1. W2Mo2SSe7 (space group P3m1): PBE+D3(BJ) volume per atom 19 Å³ per atom
2. CoNi2Cu (space group C2/m, no. 12): GGA-PBEsol volume per atom 11 Å³ per atom
3. GeSi2O6 (space group C2, no. 5): GGA-PBE volume per atom 14 Å³ per atom
4. ZrSi (zirconium monosilicide) (space group F-43m, no. 216): PET-MAD-S 1.6 (machine-learned potential) volume per atom 27 Å³ per atom; vs measured: ZrSi (Cmcm): volume 17.49 Å³/atom (diffraction)